Computed values

crystal & space group & case & theory & remark & result & measured \\
\hline
tetragonal SrCdBiH (1 0 2) & P4/nmm, no. 129 & - & r²SCAN+rVV10 & - & E$_{surf}$ 0.51 J m-2 & - \\
Heusler ScNi$_{2}$Al & - & - & r²SCAN+rVV10 & - & E$_{f}$ -0.62 eV/atom & - \\
MgZn3O4 & Pmn21 & (010) surface & r²SCAN & - & ionisation energy 6.16 eV & - \\
Fe2P-type Pt$_{2}$Ge & - & - & G0W0@r²SCAN & - & G0W0 electron lifetime at 2 eV 19.1 fs; G0W0 electron inelastic scattering length at 2 eV 11.1 nm; G0W0 electron inelastic scattering length at 5 eV 2.15 nm; G0W0 hole lifetime at 2 eV 13.3 fs; inelastic scattering length of holes at 2 eV in the G0W0 approximation 1.5 nm & - \\
triclinic Cu$_{3}$Nb$_{2}$O$_{8}$ & P-1, no. 2 & - & time-dependent r²SCAN & - & TDDFT principal electron energy-loss peak position 23.2 eV & - \\
monoclinic MnNi$_{5}$ & C2/m, no. 12 & - & r²SCAN & - & crystallographic density D$_{x}$ 8.76 g/cm³; energy relative to the most stable decomposition products 45 meV/atom; cohesive energy E$_{c}$ 4.51 eV/atom; DOS(E$_{F}$) 0.79 per eV per atom & - \\
rhombohedral cadmium carbodiimide (CdCN$_{2}$) & R-3m, no. 166 & - & r²SCAN & - & atomic volume 13.2 Å³/atom & volume 13.10 Å³/atom (diffraction) \\
tetragonal TaV$_{4}$H$_{4}$ & I4/m, no. 87 & - & r²SCAN+rVV10 & - & net magnetization 0.00 μB per atom & - \\
orthorhombic CuMgInTe$_{3}$ & C222$_{1}$, no. 20 & - & r²SCAN+rVV10 & - & net magnetization 0.00 μB per atom & - \\
orthorhombic ScCu$_{2}$ & Imma, no. 74 & - & r²SCAN & - & atomic volume 15.3 Å³/atom & - \\
anatase titanium(IV) oxide & I4$_{1}$/amd, no. 141 & - & r²SCANh & - & net magnetization 0.00 μB per atom & - \\
orthorhombic La$_{6}$ZnSi$_{2}$ & Immm, no. 71 & - & isotropic Eliashberg theory in r²SCAN & - & T$_{c}$ (isotropic Migdal–Eliashberg) 1.0 K & - \\
α-nitrate of potash (1 0 1) & - & - & r²SCAN+rVV10 & - & ionisation energy 6.13 eV & - \\
defect chalcopyrite zinc gallium telluride & I-4, no. 82 & temperature: 300 & r²SCAN & - & lattice contribution to the c-axis thermal conductivity at 300 K from Boltzmann transport theory at the r2SCAN level 6.19 W/(m·K) & - \\
tetragonal Fe$_{4}$Ni$_{5}$ & I4/mmm, no. 139 & - & r²SCAN & - & imaginary part of the interband dielectric function averaged over 800–2500 nm 24.1; ⟨σ$_{abs}$⟩/V over the 700–1350 nm band for a small sphere in H₂O 5.0 μm² per μm³; ⟨σ$_{abs}$⟩/V over the 400–700 nm band for a small sphere in H₂O 11.9 μm² per μm³ & - \\
tetragonal Cr$_{3}$MnAl$_{2}$ & P4/mmm, no. 123 & double counting: fixed, bands: r2scan, kelvin: 600 & r²SCAN+DMFT at 600 K with a fixed double counting, paramagnetic, with an assumed rate for phonons & - & dc resistivity ρ at T = 600 K (DMFT) 125 micro-ohm cm; DMFT Seebeck coefficient at 600 K -6.9 μV/K & - \\
cubic Zr$_{3}$Ni$_{3}$Sb$_{4}$ & I-43d, no. 220 & - & GGA-PBEsol & - & incompressibility 135 GPa & - \\
tetragonal PbSc$_{4}$Se$_{3}$ & I4/mmm, no. 139 & - & the bands' velocities (r²SCAN, with PBEsol's spin-orbit correction) & - & r²SCAN intraband plasma frequency with spin-orbit coupling correction, if any 3.70 eV & - \\
Ho2S & Pnma & - & r²SCAN & 4f moments left out & largest site-resolved magnetic moment 0.10 μB; volume magnetization μ$_{0M}$ 0.00 T; abs(P(E$_{F}$)) 0.00 % & - \\
cubic Ni$_{7}$Be & Fm-3m, no. 225 & - & r²SCAN & - & net magnetization 0.52 μB per atom & - \\
hexagonal actinium mononitride (AcN) & P6$_{3}$mc, no. 186 & start: r²SCAN & GW (G0W0@r²SCAN) & - & calculated electronic band gap 0.96 eV & - \\
orthorhombic Tm$_{4}$BS$_{3}$ & Cmmm, no. 65 & - & r²SCAN & - & crystallographic density D$_{x}$ 8.24 g/cm³; DOS(E$_{F}$) 0.22 per eV per atom & - \\
SmSbO4 & P21/c & - & r²SCANh & - & atomic volume 12.9 Å³/atom & - \\
chalcopyrite copper gallium ditelluride (1 0 1) & - & - & r²SCAN & - & E$_{surf}$ 0.43 J m-2 & - \\
orthorhombic lithium orthoplumbate (Li$_{4}$PbO$_{4}$) & Cmcm, no. 63 & - & r²SCAN & - & net magnetization 0.00 μB per atom & - \\
monoclinic ScTi$_{5}$N$_{6}$ & C2/m, no. 12 & - & r²SCAN & - & shear modulus 196 GPa; modulus of elasticity 476 GPa & - \\
orthorhombic Ag$_{2}$CdSiSe$_{3}$S (0 1 0) & Pmn2$_{1}$, no. 31 & - & r²SCAN & - & ionisation energy 5.48 eV & - \\
orthorhombic Sr$_{2}$ZnS$_{3}$ & Pnma, no. 62 & gap: own & r²SCAN+rVV10, with independent particles & - & largest principal value of the long-wavelength refractive index n$_{∞}$ 2.31; oscillator energy in the single-oscillator model of refractive index dispersion 6.3 eV & - \\
rhombohedral NaMg$_{4}$P$_{3}$ & R-3m, no. 166 & - & r²SCAN+rVV10 & - & shear modulus 33 GPa; modulus of elasticity 80 GPa & - \\
orthorhombic silicon monoselenide (SiSe) & Pmna, no. 53 & - & HSE06 & - & calculated electronic band gap 1.10 eV & - \\
cubic Ti$_{3}$H$_{4}$ & Fd-3m, no. 227 & - & r²SCAN & - & incompressibility 134 GPa & - \\
orthorhombic K$_{2}$SiN$_{2}$ & Ibam, no. 72 & temperature: 300, mass of: K, mass: 220.0 & Boltzmann equation in r²SCAN, with K's mass set to 220 & - & directionally averaged κ$_{L}$ at 300 K from the r2SCAN phonon BTE with one element's mass altered 10.45 W/(m·K); lattice thermal conductivity along the most conductive direction at 300 K (BTE, r2SCAN, atomic mass of one element changed) 29.95 W/(m·K); lattice thermal conductivity along the least conductive direction at 300 K (BTE, r2SCAN, one element's atomic mass modified) 0.61 W/(m·K); lattice thermal conductivity anisotropy κ$_{max}$/κ$_{min}$ at 300 K with one element's mass changed (BTE, r2SCAN) 48.79; r2SCAN BTE isotope-pure κ$_{ph}$ at T = 300 K, averaged over directions, with one element assigned a different mass 11.16 W/(m·K); mean fractional linewidth ⟨Γ/ω⟩ at T = 300 K from the phonon BTE (r2SCAN, one element assigned a different mass) 2.60 % & - \\